We ran HSE06 on β-Mn₂V₂O₇ (C2/m) and found that its computed energy band gap is 2.18 eV. Measurements on it find a band gap of 1.75 eV (beta, monoclinic thortveitite-like, powder, UV-vis diffuse reflectance).